Calculated properties

PBE predicts that Ba2SrTi3O9 (space group P-3m1) (-2% uniaxial strain along [11-20]) has a lattice constant a of 5.658 Å, a lattice constant c of 6.959 Å, a density of 5.666 g/cm³, a mean distance to the nearest neighbour of 2.148 Å, a shortest distance from O to its first shell of neighbours of 1.979 Å and a longest distance from O to its first shell of neighbours of 2.022 Å.

PBEsol predicts that Zn2HfSnO6 (space group R3) has a lattice constant a of 5.278 Å, a lattice constant c of 14.20 Å, a density of 7.617 g/cm³, a mean distance to the nearest neighbour of 1.998 Å, a shortest distance from Sn to its first shell of neighbours of 2.053 Å and a longest distance from Sn to its first shell of neighbours of 2.093 Å.

r2SCAN predicts that HfZr2TiN4 (space group Pmm2) (+2% biaxial strain in the (001) plane) has a lattice constant a of 3.183 Å, a lattice constant b of 5.492 Å, a lattice constant c of 5.340 Å, a density of 8.270 g/cm³, a mean distance to the nearest neighbour of 2.224 Å and a shortest distance from N to its first shell of neighbours of 2.195 Å.

PBE gives Zr3CN (space group R3c) (under biaxial strain of +3.6% in the (0001) plane) a lattice constant a of 5.918 Å, a lattice constant c of 15.62 Å, a density of 6.304 g/cm³, a mean distance to the nearest neighbour of 2.319 Å, a shortest distance from Zr to its first shell of neighbours of 2.311 Å and a longest distance from Zr to its first shell of neighbours of 2.379 Å.

r²SCAN+D3(BJ) predicts that ordered BeI1.25Br0.75 (space group P1) has a lattice constant a of 6.921 Å, a lattice constant b of 6.945 Å, a lattice constant c of 8.334 Å, a density of 3.932 g/cm³, a mean distance to the nearest neighbour of 2.287 Å and a shortest distance from Be to its first shell of neighbours of 2.192 Å.

r2SCAN gives ordered In0.75Al0.25N (space group Pm) (ε_[100] = +2%, uniaxial) a lattice constant a of 5.668 Å, a lattice constant b of 3.402 Å, a lattice constant c of 5.942 Å, a density of 6.194 g/cm³, a mean distance to the nearest neighbour of 2.029 Å and a shortest distance from In to its first shell of neighbours of 2.121 Å.

r2SCAN predicts that PbSi5Ge4C2 (space group Cm) (under biaxial strain of +1.5% in the (001) plane) has a lattice constant a of 16.67 Å, a lattice constant b of 3.790 Å, a lattice constant c of 7.445 Å, a density of 4.796 g/cm³, a mean distance to the nearest neighbour of 2.152 Å and a shortest distance from Pb to its first shell of neighbours of 2.402 Å.

PBE predicts that ScMn6Sn6 (space group P6/mmm) has a lattice constant a of 5.407 Å, a lattice constant c of 8.949 Å, a density of 7.966 g/cm³ and a mean distance to the nearest neighbour of 2.742 Å. Experimentally, it has a = 5.465, c = 8.961 Å (powder X-ray diffraction).

rev-vdW-DF2 predicts that ordered W0.75Mo0.25Te2 (space group P-6m2) has a lattice constant a of 3.535 Å, a lattice constant c of 28.20 Å, a density of 9.075 g/cm³, a mean distance to the nearest neighbour of 2.735 Å, a shortest distance from Te to its first shell of neighbours of 2.731 Å and a longest distance from Te to its first shell of neighbours of 2.737 Å.

r2SCAN gives scandium niobate (space group Cmmm) a lattice constant a of 6.665 Å, a lattice constant b of 6.855 Å, a lattice constant c of 3.129 Å, a density of 4.689 g/cm³, a mean distance to the nearest neighbour of 1.997 Å and a shortest distance from Nb to its first shell of neighbours of 1.952 Å.

PBE gives WTiO4 (space group Cmmm) a lattice constant a of 6.685 Å, a lattice constant b of 6.925 Å, a lattice constant c of 2.875 Å, a density of 7.378 g/cm³ and a mean distance to the nearest neighbour of 1.991 Å.

r2SCAN predicts that Nb3AsP2 (space group C2) (under biaxial strain of +1.6% in the (001) plane) has a lattice constant a of 4.855 Å, a lattice constant b of 11.73 Å, a lattice constant c of 7.502 Å, a density of 6.815 g/cm³, a mean distance to the nearest neighbour of 2.551 Å and a shortest distance from P to its first shell of neighbours of 2.534 Å.

PBEsol predicts that Hf2N (space group P42/mnm) (+1% biaxial strain in the (001) plane) has a lattice constant a of 5.340 Å, a lattice constant c of 3.205 Å, a density of 13.48 g/cm³, a mean distance to the nearest neighbour of 2.224 Å, a shortest distance from Hf to its first shell of neighbours of 2.224 Å and a longest distance from Hf to its first shell of neighbours of 2.234 Å.

r2SCAN predicts that Ga6SbBi5 (space group Pmm2) (ε_[100] = +1.6%, uniaxial) has a lattice constant a of 4.539 Å, a lattice constant b of 13.44 Å, a lattice constant c of 6.241 Å, a density of 6.913 g/cm³, a mean distance to the nearest neighbour of 2.726 Å and a shortest distance from Bi to its first shell of neighbours of 2.744 Å.

r2SCAN predicts that Cu4In3AlO8 (space group P2/m) (ε_[001] = -1%, uniaxial) has a lattice constant a of 5.574 Å, a lattice constant b of 3.193 Å, a lattice constant c of 11.56 Å, a density of 6.141 g/cm³, a mean distance to the nearest neighbour of 1.900 Å and a shortest distance from Cu to its first shell of neighbours of 1.829 Å.

PBEsol predicts that YAgTe2 (space group P-421m) (ε_[110] = +1%, uniaxial) has a lattice constant a of 6.965 Å, a lattice constant c of 4.667 Å, a density of 6.630 g/cm³, a mean distance to the nearest neighbour of 2.891 Å, a shortest distance from Y to its first shell of neighbours of 2.966 Å and a longest distance from Y to its first shell of neighbours of 3.149 Å. Experimentally, unstrained YAgTe2 (tetragonal, AgGdTe2 type, P-421m) has a density of 6.45 g/cm³ (X-ray). Experimentally, unstrained YAgTe2 (P-421m) has a = 7.126 Å.

PBEsol gives manganese arsenide (space group Pnma) (under biaxial strain of -1% in the (001) plane) a lattice constant a of 5.366 Å, a lattice constant b of 3.339 Å, a lattice constant c of 6.019 Å, a density of 7.999 g/cm³, a mean distance to the nearest neighbour of 2.329 Å and a shortest distance from As to its first shell of neighbours of 2.329 Å. When unstrained MnAs (P63/mmc) is measured, the density is 6.17 g/cm³ (powder, 293 K).

PBEsol predicts that C5Si (space group P3m1) (under biaxial strain of +0.75% in the (0001) plane) has a lattice constant a of 2.735 Å, a lattice constant c of 6.743 Å, a density of 3.349 g/cm³, a mean distance to the nearest neighbour of 1.588 Å, a shortest distance from C to its first shell of neighbours of 1.527 Å and a longest distance from C to its first shell of neighbours of 1.661 Å.

PBE gives Ru2CoNiSi8 (space group P2/m) (at 6 GPa) a lattice constant a of 6.518 Å, a lattice constant b of 3.786 Å, a lattice constant c of 6.966 Å, a density of 5.529 g/cm³, a mean distance to the nearest neighbour of 2.310 Å and a shortest distance from Si to its first shell of neighbours of 2.263 Å.

PBEsol predicts that SrAl2HfO6 (space group P4/mmm) (at p = 10 GPa) has a lattice constant a of 3.621 Å, a lattice constant c of 7.248 Å, a density of 7.270 g/cm³, a mean distance to the nearest neighbour of 1.947 Å, a shortest distance from Hf to its first shell of neighbours of 2.405 Å and a longest distance from Hf to its first shell of neighbours of 2.560 Å.

PBE predicts that BaSrTi2O6 (space group Fm-3m) (at 5 GPa) has a lattice constant a of 7.895 Å, a density of 5.623 g/cm³, a mean distance to the nearest neighbour of 2.137 Å, a shortest distance from Ba to its first shell of neighbours of 2.791 Å, a longest distance from Ba to its first shell of neighbours of 2.791 Å and a change in volume of -2.760 %.

PBE predicts that NaFe4Sb12 skutterudite has a lattice constant a of 9.204 Å. In the lab, it shows a = 9.176 Å (skutterudite).

PBEsol predicts that GaVCGe (space group P3m1) (remark: doubtful) has a lattice constant a of 3.217 Å and a longest distance from C to its first shell of neighbours of 2.023 Å.

PBEsol gives Ag9In2Sn (space group P2/m) (remark: doubtful: the k-mesh, or the interpolation on it, may be too coarse) a lattice constant a of 5.856 Å, a lattice constant b of 4.184 Å and a lattice constant c of 9.217 Å.

PBEsol predicts that Na2CuBi (space group Fm-3m) (at 8 GPa) has a lattice constant a of 6.737 Å, a density of 6.920 g/cm³, a mean distance to the nearest neighbour of 2.917 Å and a mean distance from the Na site to its 8 nearest neighbours of 2.917 Å.

PBE+D3(BJ) gives NbMoSn2S8 (space group Pmm2) (under biaxial strain of +2.25% in the (010) plane) a lattice constant a of 3.491 Å, a lattice constant b of 11.47 Å, a lattice constant c of 6.310 Å, a density of 4.487 g/cm³, a mean distance to the nearest neighbour of 2.480 Å and a shortest distance from Nb to its first shell of neighbours of 2.471 Å.

PBEsol gives ScInO3 (space group P63/mmc) (at p = 1.5 GPa) a lattice constant a of 3.471 Å, a lattice constant c of 12.16 Å, a density of 5.436 g/cm³, a mean distance to the nearest neighbour of 2.097 Å, a shortest distance from O to its first shell of neighbours of 2.004 Å and a longest distance from O to its first shell of neighbours of 2.198 Å.

PBEsol gives MnP-type CrP (space group Pnma) (-0.75% biaxial strain in the (001) plane) a lattice constant a of 5.240 Å, a lattice constant b of 2.994 Å, a lattice constant c of 5.918 Å, a density of 5.934 g/cm³, a mean distance to the nearest neighbour of 2.277 Å and a shortest distance from P to its first shell of neighbours of 2.277 Å. As measured, CrP (Pnma) has a = 5.36, b = 3.11, c = 6.02 Å (on the paper's own axes). As measured, unstrained CrP (MnP type, Pnma) has a density of 5.46 g/cm³ (powder, direct density measurement).

PBEsol predicts that 19H-SiC (space group P3m1) (+3% uniaxial strain along [0001]) has a lattice constant a of 3.073 Å, a lattice constant c of 49.31 Å, a density of 3.138 g/cm³, a mean distance to the nearest neighbour of 1.893 Å, a shortest distance from C to its first shell of neighbours of 1.892 Å and a longest distance from C to its first shell of neighbours of 1.939 Å. When unstrained SiC (19H, P3m1) is measured, a = 3.08, c = 47.85 Å. When unstrained SiC (4-layer polytype, P63mc) is measured, the density is 3.2 g/cm³ (ceramic, sintered, mixed 4H/6H, powder with 1.69 wt% O).

PBEsol predicts that Sr2HfTiO6 (space group Amm2) (under biaxial strain of -1.6% in the (010) plane) has a lattice constant a of 7.793 Å, a lattice constant b of 5.758 Å, a lattice constant c of 5.646 Å, a density of 6.523 g/cm³, a mean distance to the nearest neighbour of 2.060 Å and a shortest distance from Sr to its first shell of neighbours of 2.617 Å.

PBEsol gives Sb4P3I3 (space group Pm) (at p = 4 GPa) a lattice constant a of 11.25 Å, a lattice constant b of 3.852 Å, a lattice constant c of 11.89 Å, a density of 6.196 g/cm³, a mean distance to the nearest neighbour of 2.740 Å and a shortest distance from Sb to its first shell of neighbours of 2.561 Å.

r2SCAN predicts that ordered Sc0.5Al0.5N (space group C2/m) has a lattice constant a of 15.76 Å, a lattice constant b of 3.033 Å, a lattice constant c of 5.286 Å, a density of 4.173 g/cm³, a mean distance to the nearest neighbour of 2.106 Å and a β of the conventional cell of 109.2 °.